{"compound": "orthorhombic AgCoInPd", "space_group": "#47", "system": "shear strain of +3% between the [001] and [010] directions", "method": "CHGNet 0.3.0 (machine-learned potential)", "remark": "doubtful: it relaxed to a cell whose proportions differ from the given one's by over 8%", "strain energy Es [meV/atom]": 2.160, "shearing stress [GPa]": 1.373}
{"compound": "orthorhombic AgGaSeTe", "space_group": "#24", "method": "DFT-r2SCAN", "lowest optical phonon frequency at Γ (imaginary shown as negative) [cm^-1]": 22.63, "average lattice thermal conductivity at 300 K [W/m-K]": 0.880, "directionally averaged lattice thermal conductivity at 300 K without isotope scattering [W/m-K]": 0.885}
{"compound": "LaIn2HgSi", "space_group": "I4mm", "method": "DFT-r2SCAN", "density [g/cc]": 7.999, "nearest-neighbor distance averaged over all atoms [angstrom]": 2.841, "lattice parameter along the a axis [angstrom]": 4.423, "c [angstrom]": 12.68, "mean distance d_avg of the 4 nearest atoms from the In site [angstrom]": 2.910}
{"compound": "zeta-C3V4", "method": "DFT-r2SCAN", "E_form [eV/atom]": -0.6}
{"compound": "rhombohedral Al3AsInN3", "space_group": "#160", "method": "MACE-MPA-0 (machine-learned potential)", "remark": "without LO-TO splitting", "maximum zone-center phonon frequency (no LO-TO splitting) [cm^-1]": 711}
{"compound": "orthorhombic AsNbSb2Ta2", "space_group": "#38", "method": "DFT-HSE06", "Debye characteristic temperature from elastic data [K]": 355.2}
{"compound": "Ca4Te3O", "space_group": "Pm-3m", "method": "SOGGA", "compression modulus [GPa]": 45}
{"compound": "triclinic CsS3Si", "space_group": "#2", "method": "PET-OMat-S+D3(BJ) (machine-learned potential)", "lowest optical phonon frequency at Γ (imaginary shown as negative) [cm^-1]": 54.85}
{"compound": "trigonal Mo3S7SnTe", "space_group": "#156", "method": "HSE06+D3(BJ)", "V/N [Å^3/atom]": 18}
{"compound": "orthorhombic Ga2MgN4Si", "space_group": "#25", "method": "AFQMC", "cohesive energy (E_coh) [eV/atom]": 4.848}
{"compound": "monoclinic Ge2S3Te", "space_group": "#6", "system": "lattice parameters set to Hf2S3Te values", "method": "rVV10", "DOS within ~0.2 eV of EF [states/eV per atom]": 0.339}
{"compound": "orthorhombic FePt4Rh", "space_group": "#38", "system": "lattice parameters set to FeRhNi4 values", "method": "DFT-HSE06", "net magnetization [μ_B/atom]": 1.0}
{"compound": "B8 BaO", "system": "biaxial ε∥ = -1%, (11-20) plane", "method": "sX-LDA", "V/N [Å^3/atom]": 19}
{"compound": "glaserite-type K3Mo2NaO8", "space_group": "#164", "method": "MACE-MPA-0 (machine-learned potential)", "V/N [Å^3/atom]": 18, "measured": "K3Mo2NaO8 (C2/c): volume 17.14 Å³/atom (290 K, diffraction)"}
{"compound": "tetragonal Ir5PZr", "space_group": "#123", "method": "PET-MAD-S 1.6 (machine-learned potential)", "single-crystal elastic constant C44 [GPa]": 98.57, "Poisson's ratio (Hill)": 0.279, "polycrystalline longitudinal elastic wave velocity vl [km/s]": 4.976, "polycrystalline transverse sound velocity [km/s]": 2.757, "Debye characteristic temperature from elastic data [K]": 369.9}
{"compound": "tetragonal PtRh2Sc", "space_group": "#123", "method": "DFT (LDA)", "V/N [Å^3/atom]": 14}
{"compound": "monoclinic Ac3CsK2Te6", "space_group": "#12", "method": "DFT-PBEsol", "low-frequency dielectric constant": 13}
{"compound": "trigonal HfS4Se2Ti2", "space_group": "#164", "method": "rVV10", "compression modulus [GPa]": 39}
{"compound": "monoclinic S2Sb2Te", "space_group": "#12", "method": "r2SCAN+D3(BJ)", "highest Γ-point phonon frequency of the simulation cell [cm^-1]": 262.4}
{"compound": "cubic AlCrNiTi", "space_group": "#216", "system": "+2.4% strain along [001], no Poisson relaxation", "method": "DFT-HSE06", "remark": "without LO-TO splitting", "maximum zone-center phonon frequency (no LO-TO splitting) [cm^-1]": 308}
{"compound": "tetragonal GeSi3", "space_group": "#115", "system": "at p = 2 GPa", "method": "DFT-r2SCAN", "ΔV/V0 [%]": -2.083}
{"compound": "orthorhombic F2TeTh", "space_group": "#59", "method": "SevenNet-0+D3(BJ) (machine-learned potential)", "V/N [Å^3/atom]": 19}
{"compound": "L12 Al3Ti", "method": "WC", "V/N [Å^3/atom]": 15}
{"compound": "orthorhombic AuCsMgTe2", "space_group": "#67", "method": "r2SCAN+rVV10", "E_form [eV/atom]": -0.9}
{"compound": "trigonal CaMn2P2", "space_group": "#164", "method": "DFT-HSE06", "remark": "doubtful: the cell may not be fully relaxed; without LO-TO splitting", "maximum zone-center phonon frequency (no LO-TO splitting) [cm^-1]": 276}
{"compound": "Pb2SnS2Te", "space_group": "P-3m1", "system": "at 6 GPa", "method": "DFT-r2SCAN", "remark": "doubtful: the gap is so narrow that the bands may be crossed or inverted", "theoretical bandgap [eV]": 0.0}
{"compound": "rhombohedral BrCa2P", "space_group": "#166", "method": "DFT (LDA)", "Debye characteristic temperature from elastic data [K]": 327.8}
{"compound": "cubic CaCoH6Li", "space_group": "#216", "method": "DFT (LDA)", "E_form [eV/atom]": -0.6}
{"compound": "tetragonal InSc2Zr", "space_group": "#123", "method": "DFT-r2SCAN", "V/N [Å^3/atom]": 23}
{"compound": "Ga5P4Sb", "space_group": "Imm2", "system": "+0.5% biaxial strain in the (100) plane", "method": "DFT-PBEsol", "remark": "without LO-TO splitting", "maximum zone-center phonon frequency (no LO-TO splitting) [cm^-1]": 370}
{"compound": "cubic F3HLi4", "space_group": "#221", "method": "DFT-PBEsol", "lowest optical phonon frequency at Γ (imaginary shown as negative) [cm^-1]": 235.7, "average ε∞": 2.364, "static refractive index n(0) averaged over directions": 1.537, "optical anisotropy Δn (ne − no)": 0.000}
{"compound": "YAgSSe", "space_group": "Cmm2", "system": "+2.25% uniaxial strain along [010]", "method": "DFT-r2SCAN", "lowest optical phonon frequency at Γ (imaginary shown as negative) [cm^-1]": 31.55}